Simulation summary

r2SCAN gives CaB6 (Pm-3m) a cell volume per atom of 10 A^3/atom. In the lab, it shows a volume of 10.17 Å³/atom (diffraction).
r²SCAN+rVV10 gives Ta2Nb2ZrWN6 (P-6) (remark: doubtful: it includes the strain energy of another functional's geometry) a heat of formation of -1.4 eV per atom.
LDA predicts that Ni3Cu3Sn2 (Pm) has a density of states within about 0.2 eV of the Fermi energy of 0.447 states/eV per atom.
LDA gives SrZrO2Br2 (P4mm) a calculated Eg of 2.1 eV.
PBE gives HfNbSiGe (Pmm2) (in the HfVSiGe lattice) a density of states within about 0.2 eV of the Fermi energy of 0.480 states/eV per atom.
r2SCAN predicts that HgSiO3 (R32) has a crystal density of 8.598 g/cc, a mean distance to the closest neighbouring atom of 1.901 Å, a unit-cell edge length a of 5.354 Å, a unit-cell parameter c of 12.91 Å and an average Si-site bond length (6 nearest neighbors) of 1.837 Å.
CHGNet 0.3.0 (machine-learned potential) predicts that BaZnO2 (P3121) has a cell volume per atom of 18 A^3/atom. In the lab, it shows a volume of 17.00 Å³/atom (diffraction).
HSE06@PBE predicts that Zn6MoWN8 (Pm) (under biaxial strain of +1.5% in the (010) plane, other dimensions fixed) has a calculated min. direct gap of 3.922 eV.
RPBE gives Mg2TiSiO6 (R3) a calculated min. direct gap of 3.616 eV.
PBE+D3(BJ) predicts that SnGeCSe (R3m) has a heat of formation of 0.7 eV per atom.
PET-MAD-S 1.6 (machine-learned potential) predicts that ZnAg2Sn (Fm-3m) (remark: doubtful: the cell is unstable against strain in DFT) has an elastic stiffness c11 of 54.97 GPa, an elastic stiffness c12 of 75.99 GPa and an elastic stiffness c44 of -0.78 GPa.
Stillinger-Weber (force field) predicts that CdHgZnSe3 (P3m1) has a Voigt–Reuss–Hill shear modulus of 25.53 GPa, a VRH-averaged elastic modulus E of 66.69 GPa, an elastic stiffness c11 of 100.7 GPa, an elastic stiffness c12 of 42.28 GPa, an elastic stiffness c13 of 35.83 GPa and an elastic stiffness c33 of 89.10 GPa.
rVV10 predicts that CdSnO2 (P4/nmm) has a unit-cell edge length a of 4.092 Å, a unit-cell parameter c of 8.140 Å, a crystal density of 6.412 g/cc, a mean distance to the closest neighbouring atom of 2.253 Å, a smallest first-neighbour distance of oxygen of 2.233 Å and a distance from oxygen to the furthest atom in its first coordination sphere of 2.314 Å.
PBEsol predicts that WMo3N4 (P-3m1) (remark: doubtful: it includes the strain energy of another functional's geometry) has a heat of formation of -0.6 eV per atom.
MACE-MPA-0 (machine-learned potential) gives Ni2CuSn (Ama2) (-0.5% biaxial strain parallel to (001)) a cell volume per atom of 13 A^3/atom. When unstrained Ni2CuSn (Fm-3m) is measured, the volume is 13.05 Å³/atom (diffraction).
MS2 predicts that Na3LiCl4 (P-43m) has an average electron effective mass of 0.50 mₑ.
PBE gives BaPbTi2O6 (P4/mmm) (remark: doubtful) an average electron effective mass of 0.67 mₑ.
LDA predicts that cubic SrNbO3 has a B0 of 204 GPa.
HSEsol predicts that Pb3ZrTi2O9 (Pmm2) has a calculated Eg of 3.3 eV.
LDA gives ZrTi2N3 (P-3m1) (at 2.5 GPa) a density of states within about 0.2 eV of the Fermi energy of 0.341 states/eV per atom.
PBE gives GaSb-I an empirically estimated Vickers hardness of 4.400 GPa, a longitudinal wave speed cL in a polycrystal of 3.984 km/s, a transverse wave speed cT in a polycrystalline solid of 2.362 km/s and a θD from the mean sound velocity of 249.4 K. In the lab, GaSb (F-43m) shows a Knoop hardness of 4.41 GPa, a longitudinal speed of sound of 4.3 km/s, a transverse speed of sound of 2.52 km/s and a Debye temperature of 267 K (sphalerite, 298 K).
rVV10 predicts that γ-GaSe (R3m) has a calculated min. direct gap of 0.627 eV. Measurements on it find a band gap of 2.0 eV.
HSE06 gives SnO2 (P6_222) (in the TiO2 lattice) a calculated min. direct gap of 3.864 eV. Experimentally, unstrained SnO2 (rutile, P42/mnm) has a band gap of 3.54 eV (298 K, direct).
SCAN predicts that W4MoN5 (P-6m2) has a density of states within about 0.2 eV of the Fermi energy of 0.515 states/eV per atom.